First-principles data

At the PET-OMat-S (machine-learned potential) level, YLi2B2C [I4/mmm] shows a shear modulus (Hill average) of 38.08 GPa, a Young's modulus (Hill average) of 98.65 GPa, an elastic constant C11 of 138.9 GPa, an elastic constant C12 of 113.6 GPa, an elastic constant C13 of 12.05 GPa and an elastic constant C33 of 177.0 GPa. According to PET-OMat-S (machine-learned potential), antifluorite Ag2Te [Fm-3m] has a volume of 25.6 Å³ per atom. Experiment gives Ag2Te (P21/c) a volume of 22.58 Å³/atom (295 K, diffraction). At the HSE06@PBE level, a 2D form of Bi2Se2Te (-1% equibiaxial in-plane strain) shows a calculated smallest direct gap of 1.792 eV. At the r²SCAN+rVV10 level, Mg3ZnO4 [R-3m] shows a shear modulus (Hill average) of 113.8 GPa, a Young's modulus (Hill average) of 280.9 GPa, an elastic constant C11 of 347.5 GPa, an elastic constant C12 of 95.72 GPa and an elastic constant C13 of 83.79 GPa. According to DFT (PBE), HfMoN2 [P-6m2] ((0001) biaxial strain, ε = -1%) has a density of states within about 0.2 eV of the Fermi level of 0.605 states/eV per atom, an energy relative to the unstrained cell of 3.503 meV/atom and a mean in-plane stress, positive in tension of -4.799 GPa. At the GFN1-xTB (tight binding) level, ordered Sn0.2Si0.3Ge0.5 [R3m] shows a shear modulus (Hill average) of 30.20 GPa, a Young's modulus (Hill average) of 78.97 GPa, an elastic constant C11 of 112.0 GPa, an elastic constant C12 of 47.85 GPa, an elastic constant C13 of 42.22 GPa and an elastic constant C33 of 126.3 GPa. According to MACE-MPA-0 (machine-learned potential), TaNbN [Cm] ((001) biaxial strain, ε = -1.6%) has a volume of 13.5 Å³ per atom. According to DFT-LDA, ordered Sn0.25Ge0.75O2 [Pmmm] has an electron effective mass of 0.16 electron masses. According to DFT-LDA, BaPbZr2O6 [Pmm2] (uniaxially strained by +1.5% along [001]) (remark: doubtful) has a mean distance to the nearest neighbour of 2.148 Å and a shortest distance from Ba to its first shell of neighbours of 2.815 Å. At the HSE06@PBE level, YGaAlN3 [P21] (+1.6% uniaxial strain along [010]) shows a calculated band gap of 3.89 eV. According to DFT (PBEsol), CoPtPdNi [Pm] (+1% (001) biaxial strain, out-of-plane dimension fixed) has a magnetic moment of 0.83 μB per atom. At the PBE+D4 level, InGaAl2N4 [Cm] (+3% uniaxial strain along [001]) shows a volume of 12.1 Å³ per atom. At the DFT (PBE) level, ordered Hf0.75Ti0.25S2 [P-4m2] shows a volume of 19.9 Å³ per atom. At the DFT (PBEsol) level, La2O2Se [P-3m1] (+1% uniaxial strain along [0001]) shows a lattice constant a of 4.039 Å, a lattice constant c of 7.168 Å, a density of 6.375 g/cm³, a mean distance to the nearest neighbour of 2.549 Å, a shortest distance from O to its first shell of neighbours of 2.408 Å and a longest distance from O to its first shell of neighbours of 2.416 Å. In experiments on unstrained La2O2Se (P-3m1), a = 4.07, c = 7.124 Å (diffraction). According to PET-MAD-S 1.6+D3(BJ) (machine-learned potential), a sheet of WS2 (+1% biaxial strain in its plane) has an energy relative to the unstrained cell of 3.675 meV/atom and a mean in-plane stress, positive in tension of 1.989 N/m. At the DFT-LDA level, LaFe2AsN [Cmcm] (+2% (100) biaxial strain, out-of-plane dimension fixed) shows a density of states within about 0.2 eV of the Fermi level of 0.603 states/eV per atom. According to PBE+D3(BJ), GaBNSb [P-6m2] (on the lattice of AlBNSb) has a bulk modulus of 83 GPa. According to DFT (PBEsol), ordered ZnS0.25Se0.5Te0.25 [Cm] has a volume of 22.8 Å³ per atom. According to DFT (PBEsol), a 2D form of ordered Cd0.5Zn0.5F2 (uniaxially strained by +2.4% along a shortest lattice vector) has an electron effective mass of 0.55 electron masses. At the DFT (PBE) level, ScGaN2 [R-3m] shows a lattice constant a of 3.142 Å, a lattice constant c of 14.95 Å, a density of 5.562 g/cm³, a mean distance to the nearest neighbour of 2.188 Å, a shortest distance from N to its first shell of neighbours of 2.176 Å and a longest distance from N to its first shell of neighbours of 2.226 Å. According to r²SCAN+D3(BJ), PbHgTe2 [P3m1] has a volume of 38.3 Å³ per atom. At the DFT (PBEsol) level, Ga3ScO6 [Cm] (constrained to the Ga3AlO6 lattice) shows a mean distance to the nearest neighbour of 1.843 Å and a mean distance from the Sc site to its 6 nearest neighbours of 2.049 Å. At the DFT (PBEsol) level, NiCuAl2 [P4/mmm] shows a density of states within about 0.2 eV of the Fermi level of 0.231 states/eV per atom and a mean Fermi velocity of 8.873 10⁵ m/s. At the r2SCAN meta-GGA level, sulvanite-type Cu3TaSe4 [P-43m] (+0.8% uniaxial strain along [111]) shows a volume of 22.8 Å³ per atom.